Simulation summary

Within r2SCAN meta-GGA, hexagonal Pt₃Sn in P6₃/mmc (keeping the Ni₃Sn lattice) is found to have a phonon contribution to the basal-plane electrical resistivity at 300 K of 15.14 micro-ohm cm, a phonon-induced electrical resistivity in the c direction at 300 K of 3.792 micro-ohm cm, a λe-ph of 0.235 and an electron mean free path at 300 K of 17.64 nm. Experiment gives Pt3Sn (Pm-3m) a resistivity of 162 μΩ cm (film, 60 nm, 295 K, DC transport on a Hall bar).
Within TPSSh, tetragonal ZnSe in P4₂/mnm is found to have a calculated electronic band gap of 2.4 eV. Measurements on ZnSe (zincblende, F-43m) find a band gap of 2.67 eV.
Within PET-MAD-S 1.6 (machine-learned potential), tetragonal BaZnBiF in P4/nmm is found to have a formation energy of -1.9 eV/atom.
trigonal Rh₂In₂Sn in P-3m1 was studied in HSE06 hybrid DFT, where its average volume per atom equals 19 Å^3/atom.
Within HISS, tetragonal Ag₂CdVTe₄ in I-42m ([001] axis strained uniaxially by -1.5%) (remark: doubtful: it relaxed to a cell whose proportions differ from the given one's by over 8%) is found to have an average volume per atom of 32 Å^3/atom.
tetragonal ZrAuGe₂ in P4/nmm was studied in HSE06 hybrid DFT (remark: without LO-TO splitting), where its highest Γ-point phonon frequency equals 217 cm^-1.
Within GGA-PBEsol, cubic TaMnIrAl in F-43m is found to have a wavenumber of the lowest-lying optical phonon at the Brillouin zone centre (negative if imaginary) of 171.7 cm^-1.
tetragonal Sr₂MnO₂Cl₂ in I4/mmm was studied in GGA-PBEsol, where its average volume per atom equals 18 Å^3/atom.
monoclinic SrCa₅P₃At₃ in Cm (under 6 GPa pressure) was studied in r2SCAN meta-GGA, where its average volume per atom equals 28 Å^3/atom.
Within SOGGA, tetragonal Ba₂CuAgN in P4/mmm is found to have a mean density of states in a window of roughly ±0.2 eV centred on EF of 0.560 states/eV per atom.
Within DFT-LDA, tetragonal RuRh₂Zn in I-4m2 is found to have a mean density of states in a window of roughly ±0.2 eV centred on EF of 0.962 states/eV per atom and a mean Fermi speed of 3.464 10⁵ m/s.
tetragonal TaZn₂Al in P4/mmm was studied in GGA-PBEsol, where its mean density of states in a window of roughly ±0.2 eV centred on EF equals 0.231 states/eV per atom, its Hill shear modulus equals 92.03 GPa, its polycrystalline Young's modulus (Hill) equals 228.0 GPa, its elastic stiffness coefficient c11 equals 257.1 GPa, its elastic stiffness coefficient c12 equals 88.41 GPa and its elastic stiffness coefficient c13 equals 93.17 GPa.
Within rVV10, As2Se3 in C2/m (-1.5% uniaxial strain along [100]) is found to have an average volume per atom of 25 Å^3/atom. In the lab, unstrained As2Se3 (C2/m) shows a volume of 23.13 Å³/atom (diffraction).
trigonal GeSe in P3m1 (keeping the GeS lattice) was studied in sX-LDA, where its calculated electronic band gap equals 0.0 eV. When unstrained GeSe (Pnma) is measured, the band gap is 1.0 eV (single crystal, optical absorption).
Within r2SCAN meta-GGA, trigonal ordered Cd₀.₅Hg₀.₅S in P3m1 (superlattice period 3 + 3) (remark: doubtful) is found to have a κL along the c axis at 300 K of 0.922 W/(m K).
orthorhombic V₃B₄ in Immm was studied in HISS, where its calculated electronic band gap equals 0.0 eV.
hexagonal LiHfNO in P-6m2 was studied in DD-RSH-CAM, where its calculated Eg^dir equals 3.768 eV.
orthorhombic Cu₂In in Cmcm (under biaxial strain of +1% in the (001) plane) was studied in GGA-PBEsol, where its average volume per atom equals 15 Å^3/atom.
trigonal GeBiSe₃ in P-31m was studied in r²SCAN+D3(BJ), where its formation energy equals -0.4 eV/atom.
Within GGA-PBEsol, tetragonal AgHg₂InS₄ in I-42m is found to have an elastic stiffness coefficient c44 of 23.46 GPa, an isotropic Poisson ratio (VRH) of 0.381, an isotropic aggregate VP of 3.615 km/s, a S-wave velocity of the polycrystalline material of 1.583 km/s and a Debye temperature derived from elastic moduli of 183.0 K.
Within optB86b-vdW, W6AlGa2C3 in Cm is found to have a mean density of states in a window of roughly ±0.4 eV centred on EF of 0.595 states/eV per atom.
triclinic CaGe₂O₅ in P-1 (under biaxial strain of +1% in the (100) plane) was studied in HSE06 hybrid DFT, where its first-shell Ge bond distance (max.) equals 1.944 Å and its strain component in the direction normal to (100) equals -0.561 %.
BAl4PSb4 in R3m was studied in HSE06 hybrid DFT, where its calculated Eg^dir equals 0.378 eV.
Within PET-OMAD-S (machine-learned potential), orthorhombic ScTi₂Nb₃Mo₃Ga₃ in Cmm2 is found to have an average volume per atom of 16 Å^3/atom.
Li3BrICl in Cc was studied in r²SCAN+D3(BJ) (remark: doubtful: it includes the strain energy of another functional's geometry), where its mixing energy relative to Li₃BrI₂ and Li₃BrCl₂ in the Imm2 structure equals 8.351 meV per atom.
Within GFN1-xTB (tight binding), rhombohedral B₄PAs₂Sb in R3m is found to have a bulk modulus B0 of 149 GPa.
MnNi5Sn2N2 in I4/mmm was studied in HSE06 hybrid DFT, where its average volume per atom equals 12 Å^3/atom.
rhombohedral Ti₂WB₆ in R-3m was studied in PET-OMat-S (machine-learned potential), where its elastic stiffness coefficient c44 equals 228.6 GPa, its isotropic Poisson ratio (VRH) equals 0.170, its isotropic aggregate VP equals 8.718 km/s, its S-wave velocity of the polycrystalline material equals 5.496 km/s and its Debye temperature derived from elastic moduli equals 879.8 K.
rhombohedral LaScO₃ in R-3 (keeping the LaYO₃ lattice) was studied in rev-vdW-DF2, where its calculated electronic band gap equals 3.7 eV. Measurements on unstrained LaScO3 (Pnma) find a band gap of 6.0 eV (onset of optical conductivity).
monoclinic ZnWS₄ in C2/c was studied in B1WC, where its calculated Eg^dir equals 0.498 eV.
Within HSE06 hybrid DFT, trigonal B₃PAsSb in P3m1 (under 4 GPa pressure) is found to have an average volume per atom of 14 Å^3/atom.
triclinic Cu₂TeI₅Br in P1 was studied in HSE06+D3(BJ) (remark: doubtful), where its CBM effective mass equals 0.79 m_e.